## CdO in P3m1
PET-OMat-S (machine-learned potential) results
volume: 17.1 Å³/atom
measured: CdO (Fm-3m): volume = 12.94 Å³/atom (diffraction)